Q: What does PBE give for RbLiBe₂Cl₆ (rubidium lithium beryllium chloride) (P1)?
A: The crystallographic density Dx is 2.16 g/cc, the E_compound − E_competing phases is 2 meV per atom and the crystal binding energy relative to isolated atoms is 3.52 eV per atom.

Q: What does an optimally tuned hybrid (PBE-based, with a spin-orbit correction) give for CaHgO₂ (calcium mercury oxide) (R-3m)?
A: The computed lowest direct band gap minus fundamental band gap from the optimally tuned hybrid is 0.44 eV.

Q: What does r2SCAN give for KTlHgF₆ (potassium thallium mercury fluoride) (P-6)?
A: The magnetization M is 0.00 Bohr magnetons per atom.

Q: What does r2SCAN give for BaOs₂P₂ (barium osmium phosphide) (I4/mmm)?
A: The mean atomic volume is 20.2 Å^3/atom.

Task: estimate the PBE result for the Ag-Au-Zn compound AgAuZn₂ (Fm-3m).
Answer: mean atomic volume 16.1 Å^3/atom
Measurements on it find a volume of 15.60 Å³/atom (diffraction).

Task: estimate the r2SCAN result for NaMo3Se3 (P63/m).
Answer: formation energy from the elements -0.76 eV per atom

Task: estimate the r2SCAN+rVV10 result for CsNO2 (Cm).
Answer: magnetization M 0.00 Bohr magnetons per atom

Task: estimate the r2SCAN+rVV10 result for LiBaBr₃ (lithium barium bromide) (I4/mcm).
Answer: magnetization M 0.00 Bohr magnetons per atom

Task: estimate the r2SCAN result for the Ba-Pt-Ga compound Ba₃Pt₅Ga₆ (P-62m).
Answer: magnetization M 0.00 Bohr magnetons per atom

Task: estimate the HSE06 result for LiDyS₂ (lithium dysprosium sulfide) (P6₃mc) (remark: 4f levels left out).
Answer: computed bandgap energy 2.96 eV

Task: estimate the r2SCANh result for Li₃Na₃OS₂ (I-4m2).
Answer: computed bandgap energy 3.65 eV

Task: estimate the r2SCAN result for In₃S₅ (indium sulfide) (P-1).
Answer: crystallographic density Dx 4.65 g/cc, E_compound − E_competing phases 97 meV per atom and crystal binding energy relative to isolated atoms 3.37 eV per atom

Task: estimate the r2SCAN result for ZnFeS2 (P3m1).
Answer: crystallographic density Dx 3.95 g/cc, E_compound − E_competing phases 54 meV per atom and crystal binding energy relative to isolated atoms 3.72 eV per atom

Task: estimate the PBE result for LaSI (Cmcm).
Answer: formation energy from the elements -1.92 eV per atom

Task: estimate the r2SCAN result for LaPd₂Si (lanthanum palladium silicide) (Pnma).
Answer: magnetization M 0.00 Bohr magnetons per atom

Task: estimate the r2SCAN result for TaVCoB₅ (tantalum vanadium cobalt boride) (R-3m).
Answer: mean atomic volume 8.4 Å^3/atom

Task: estimate the r2SCAN result for CuFeS₂ (copper iron sulfide) (Pna2₁).
Answer: highest magnetic moment on any atom 3.35 μB, magnetic polarization J 0.00 T and energy by which FM order is favored over the best competing order -422 meV per magnetic atom
In the lab, CuFeS2 (I-42d) shows an ordered moment of 3.85 μB (for Fe).

Q: What does PBE give for Mo₃Si₂ (molybdenum silicide) (P4/mbm) (no spin)?
A: The mean atomic volume is 14.4 Å^3/atom.

Q: What does r2SCAN+U give for Ra₃BaCo₄O₁₂ (radium barium cobalt oxide) (Pmm2)?
A: The formation energy from the elements is -1.91 eV per atom.

Q: What does r2SCAN+D4 give for Bi₄Al₃I₁₃ (bismuth aluminum iodide) (Cm)?
A: The mean atomic volume is 43.7 Å^3/atom.

Q: What does r2SCAN give for VBO₄ (I-4)?
A: The crystallographic density Dx is 2.49 g/cc, the E_compound − E_competing phases is 10 meV per atom and the crystal binding energy relative to isolated atoms is 6.19 eV per atom.

Task: estimate the r2SCAN+rVV10 result for NaCsGe₂Cl₆ (Fm-3m).
Answer: mean atomic volume 28.0 Å^3/atom

Q: What does r2SCAN give for Na₃V₃O₁₂B₂ (Cc)?
A: The formation energy from the elements is -2.45 eV per atom.

Q: What does HSE06 give for CsRaF₃ (cesium radium fluoride) (R3c)?
A: The computed lowest direct bandgap is 7.08 eV.